DFT results

formula  space group  case  theory  remark  result  experimental value
cubic boron monoarsenide  F-43m  -2.4% biaxial strain parallel to (001), zero out-of-plane strain  HSE06@PBE  -  theoretical direct band gap 3.992 eV  unstrained BAs (zinc blende, F-43m): smallest direct gap 4.12 eV (300 K, spectroscopic ellipsometry)
CuFe<sub>2</sub>O<sub>4</sub> (cupric ferrite)  Fd-3m  -  GGA-PBEsol  -  density ρ 6.083 g/cc; average nearest-neighbor distance 1.914 Å; cell length a 8.054 Å; average Fe-site bond length (6 nearest neighbors) 1.910 Å  density 5.42 g/cm³ (cubic spinel, X-ray density), a = 8.389 Å (cubic spinel, quenched)
HfZrTi2Ir4Si4  Pm  +3% shear strain between [100] and [010]  GGA-PBE  -  mean density of states in a window of roughly ±0.4 eV centred on E<sub>F</sub> 0.601 states/eV per atom; energy relative to the unstrained structure 4.814 meV atom⁻¹; shear stress 3.353 GPa  -
GaAs (gallium monoarsenide)  R-3m  -  GGA-PBEsol  -  lowest optical-branch frequency at the BZ center (negative for an imaginary mode) 50.38 cm^-1  -
GeSn<sub>5</sub>N<sub>8</sub>  F-43m  -  PET-OMAD-S (machine-learned potential)  without LO-TO splitting  maximum zone-center phonon frequency (no LO-TO splitting) 759 cm^-1  -
La2Mn3Ge5  Ibam  -  GGA-PBE  -  largest on-site spin moment 2.920 μB  -
MgLa6Al  P4/mmm  +3% uniaxial strain along [001]  GGA-PBEsol  -  cell length a 4.906 Å; lattice parameter c 10.20 Å; density ρ 5.986 g/cc; average nearest-neighbor distance 3.469 Å; shortest Mg nearest-neighbour distance 3.469 Å; first-shell Mg bond distance (max.) 3.607 Å  -
Ru<sub>3</sub>Co<sub>2</sub>Al<sub>5</sub>  C2/m  -  PET-OMat-S (machine-learned potential)  -  V/N 13 A^3/atom  -
TaWMoP<sub>3</sub>  P3m1  -  r²SCAN  doubtful: it includes the strain energy of another functional's geometry  heat of formation -0.7 eV/atom  -
Ga<sub>2</sub>TeSe  P-6m2  -  HSE06  -  theoretical direct band gap 0.895 eV  GaTe0.5Se0.5 (alloy, monoclinic, C2/m): band gap 1.8 eV (nanostructure, photoluminescence)
Cs<sub>2</sub>MnTe<sub>2</sub>  Ibam  -  r²SCAN  -  conduction-band effective mass 5.00 m₀  -
In<sub>2</sub>TeS  Fmmm  -1.6% equibiaxial strain in (001)  PET-MAD-S 1.6 (machine-learned potential)  -  V/N 29 A^3/atom  -
WC-type molybdenum monocarbide  -  -  GGA-PBEsol  -  bulk elastic modulus 373 GPa  -
YPb<sub>2</sub>NbO<sub>6</sub>  P4/mmm  in the unit cell of ScPb<sub>2</sub>NbO<sub>6</sub>  r²SCAN  -  average nearest-neighbor distance 2.135 Å; average Y-site bond length (6 nearest neighbors) 2.083 Å  -
Mg<sub>2</sub>CdZnO<sub>4</sub>  Pm  [001]–[010] shear strain: +1.12%  AM05  -  theoretical direct band gap 1.189 eV  -
rhombohedral Li2ScTaIr4  R-3m, No. 166  -  MACE-MPA-0 (machine-learned potential)  -  shear modulus (VRH average) 79.15 GPa; Hill-averaged Young's modulus 206.9 GPa; C<sub>11</sub> 300.0 GPa; C<sub>12</sub> 131.7 GPa; C<sub>13</sub> 109.4 GPa; C<sub>33</sub> 308.6 GPa  -
AuCuSn<sub>2</sub>  R3  +1% equibiaxial strain in (0001)  PET-OMAD-S (machine-learned potential)  -  V/N 21 A^3/atom  -
ScInN<sub>2</sub>  R-3m  -3.6% equibiaxial strain in (0001)  optB88-vdW  without LO-TO splitting  maximum zone-center phonon frequency (no LO-TO splitting) 615 cm^-1  -
AlCu  Fd-3m  -  r²SCAN  doubtful: it includes the strain energy of another functional's geometry  total energy with respect to the R-3m-ordered phase 47.63 meV atom⁻¹  -
Cd<sub>3</sub>Zn<sub>5</sub>  Pmm2  pressurized to 9 GPa  GGA-PBEsol  -  first-shell Cd bond distance (max.) 2.856 Å; change in cell volume -9.056 %  -
Hf2TeSeS2  -  atomically thin sheet, +0.5% biaxial strain in its plane  HSE06@PBE  -  theoretical direct band gap 1.594 eV  -
MoFe<sub>2</sub>B<sub>4</sub>  Immm  -1.5% strain applied along the [001] axis  GGA-PBEsol  -  first-shell Mo bond distance (max.) 2.433 Å; strain averaged over the two transverse directions 0.406 %  -
TiS2  P63/mmc  -  r²SCAN  doubtful  mean density of states in a window of roughly ±0.2 eV centred on E<sub>F</sub> 0.178 states/eV per atom  -
CrCTe  Pmn2<sub>1</sub>  -1% equibiaxial strain in (010)  MACE-MPA-0 (machine-learned potential)  doubtful: it relaxed to a cell whose proportions differ from the given one's by over 8%  energy relative to the unstrained structure 1.102 meV atom⁻¹; mean biaxial stress (tension positive) -1.183 GPa  -
Au (gold)  Im-3m  -  GGA-PBE  -  mean density of states in a window of roughly ±0.2 eV centred on E<sub>F</sub> 0.292 states/eV per atom; avg. Fermi velocity v<sub>F</sub> 13.75 10⁵ m/s  -
filled skutterudite LaRu<sub>4</sub>Sb<sub>12</sub>  -  -  GGA-PBE  -  heat of formation -0.3 eV/atom  -
B<sub>2</sub>AsSb  P-4m2  -  PET-OMat-S (machine-learned potential)  without LO-TO splitting  maximum zone-center phonon frequency (no LO-TO splitting) 658 cm^-1  -
rutile-type manganous fluoride  -  -  PBEsol+U  -  theoretical bandgap energy 3.6 eV  band gap 9.0 eV (rutile)
NbWMo2S8  P-6m2  -  rVV10  -  shear modulus (VRH average) 32.61 GPa; Hill-averaged Young's modulus 82.23 GPa; C<sub>11</sub> 198.8 GPa; C<sub>12</sub> 57.79 GPa; C<sub>13</sub> 12.44 GPa; C<sub>33</sub> 58.75 GPa  -
Rb5Ag3  P3m1  -  GGA-PBE  -  V/N 60 A^3/atom  -
WSSe  -  free-standing 2D crystal, biaxial in-plane strain ε = +1.2%  GGA-PBEsol  doubtful  EA 4.2 eV  -
MgSn<sub>3</sub>O<sub>4</sub>  P4mm  -  r2SCAN+rVV10  -  theoretical direct band gap 2.024 eV  -